DFT results

La2RuCuSb4 [P-4m2] by GGA-PBE -> V/N 25.5 Å³ per atom
In5GaP6 [P31m] by r²SCAN -> density 4.638 g cm⁻³, mean nearest-neighbour (NN) spacing 2.475 Å, unit cell dimension a 7.124 Å, cell parameter along the c axis 6.758 Å, mean distance d_avg of the 4 nearest atoms from the P site 2.526 Å
ordered BaZr0.5Ti0.5O3 [P4/mmm, No. 123], +1% (100) biaxial strain by PBE+U (remark: doubtful) -> electron band mass 0.80 mₑ
KLaZr2O6 [Pmm2] by PBE+U (remark: doubtful) -> electron band mass 0.65 mₑ
VW3Si8 [Immm, No. 71] by BLYP (remark: doubtful: the average over energy may be far from the value at the Fermi level itself, and can even change the other way) -> D(E) averaged from about 0.4 eV below to about 0.4 eV above E_F 0.247 states/eV per atom
HfWTe8 [P422, No. 89], -2.25% (001) biaxial strain by GGA-PBEsol -> D(E) averaged from about 0.2 eV below to about 0.2 eV above E_F 0.287 states/eV per atom
BiSbS3, 2D sheet by HSE06@PBE -> theoretical band gap 1.19 eV
ordered PbS0.8Se0.2 [I-4m2, No. 119] by GGA-PBEsol (remark: doubtful) -> harmonic mean of the directional hole effective masses 0.592 mₑ
InAl2Bi3 [P3m1], on the lattice of InAl2Sb3 by GGA-PBEsol (remark: doubtful) -> elastic stiffness c13 42.28 GPa, elastic stiffness c33 94.96 GPa, elastic stiffness c44 15.97 GPa
fergusonite LaNbO4 by optB88-vdW -> V/N 14.1 Å³ per atom; vs measured: volume 13.95 Å³/atom (diffraction)
HfIr3 [Pm-3m] by r²SCAN -> V/N 15.3 Å³ per atom; vs measured: volume 15.13 Å³/atom (diffraction)
post-perovskite CaIrO3, -0.5% (001) biaxial strain by GGA-PBE -> unit cell dimension a 3.193 Å, cell parameter along the b axis 9.803 Å, cell parameter along the c axis 7.377 Å, density 8.062 g cm⁻³, mean nearest-neighbour (NN) spacing 2.084 Å, minimum first-shell coordination distance d_min of Ca 2.321 Å; vs measured: CaIrO3 (Cmcm): a = 3.136, b = 9.882, c = 7.299 Å (205 K, diffraction, on the paper's own axes)
CoPd3GeSi3 [Pm, No. 6], pressure: 8 GPa by optB86b-vdW -> V/N 13.7 Å³ per atom
ordered Cd0.2Zn0.8S [R3m, No. 160] by GGA-PBEsol -> unit cell dimension a 3.843 Å, cell parameter along the c axis 47.60 Å, density 4.371 g cm⁻³, mean nearest-neighbour (NN) spacing 2.337 Å
ordered Ge0.25Si0.75 [Fmm2, No. 42], -1% strain applied along the [001] axis by GGA-PBEsol (remark: without LO-TO splitting) -> highest-frequency Γ mode without LO–TO splitting 502 cm^-1; vs measured: Ge0.25Si0.75 (diamond-type random alloy, Fd-3m): highest zone-centre phonon 502 cm⁻¹ (film, 300 K, Raman scattering)
ReNbS2Te2, sheet, +3.6% biaxial strain in its plane by GGA-PBE (remark: doubtful) -> IP 4.21 eV
CaMn4O8 [R-3m, No. 166], +0.5% (0001) biaxial strain by GGA-PBE -> theoretical band gap 0.00 eV
AlS [P63mc] by r2SCAN+D3(BJ)-ATM -> harmonic mean of the directional hole effective masses 0.720 mₑ
SrPbRu2O6 [Amm2, No. 38] by MACE-MPA-0 (machine-learned potential) -> Hill shear modulus 50.67 GPa, Young's modulus (Voigt–Reuss–Hill average) 133.7 GPa
LiCaPb2 [F-43m] by GGA-PBEsol (remark: without LO-TO splitting) -> highest-frequency Γ mode without LO–TO splitting 217 cm^-1
ordered W0.5Mo0.5STe [P-6m2, No. 187] by LDA -> V/N 20.3 Å³ per atom
Y2ScInN4 [I4/mmm] by SevenNet-l3i5 (machine-learned potential) -> Hill shear modulus 92.25 GPa, Young's modulus (Voigt–Reuss–Hill average) 230.9 GPa, elastic stiffness c11 274.2 GPa, elastic stiffness c12 95.52 GPa, elastic stiffness c13 102.3 GPa, elastic stiffness c33 246.4 GPa
ordered MoSe0.5Te1.5 [Pm, No. 6] by rev-vdW-DF2 -> V/N 24.3 Å³ per atom
delta-NbN by GGA-PBE -> incompressibility 306 GPa; vs measured: bulk modulus 319 GPa (on a polycrystal)
beta-K2Hg3Ge2S8, +3.38% [001]/[010] shear strain by r2SCAN+rVV10 -> theoretical minimum direct band gap 2.359 eV
La2Ag2Zr3O10 [I4/mmm] by PBE+U (remark: doubtful) -> harmonic mean of the directional hole effective masses 2.079 mₑ
ordered GeS0.25Se0.75 [Pm, No. 6], +2% strain applied along the [100] axis by r2SCAN+rVV10 -> unit cell dimension a 4.610 Å, cell parameter along the b axis 3.729 Å, cell parameter along the c axis 10.84 Å, density 4.984 g cm⁻³, mean nearest-neighbour (NN) spacing 2.502 Å, minimum first-shell coordination distance d_min of Ge 2.418 Å
HfGeO4 [Pmmm, No. 47] by GGA-PBEsol (remark: doubtful: it includes the strain energy of another functional's geometry) -> E_f -2.52 eV per atom
In4Al2P3Sb3 [Cm, No. 8], +3.6% strain applied along the [100] axis by r²SCAN -> unit cell dimension a 16.42 Å, cell parameter along the b axis 4.256 Å, cell parameter along the c axis 10.20 Å, density 4.708 g cm⁻³, mean nearest-neighbour (NN) spacing 2.585 Å, minimum first-shell coordination distance d_min of P 2.474 Å
ordered Mg0.25Zn0.75S [Pm, No. 6] by r²SCAN -> electron band mass 0.22 mₑ
WTeO6 [P4mm, No. 99] by GGA-PBE -> lowest optical-branch frequency at the BZ center (negative for an imaginary mode) -148.7 cm^-1
ScB5N6 [Amm2, No. 38] by SevenNet-0+D3(BJ) (machine-learned potential) -> E_f -0.95 eV per atom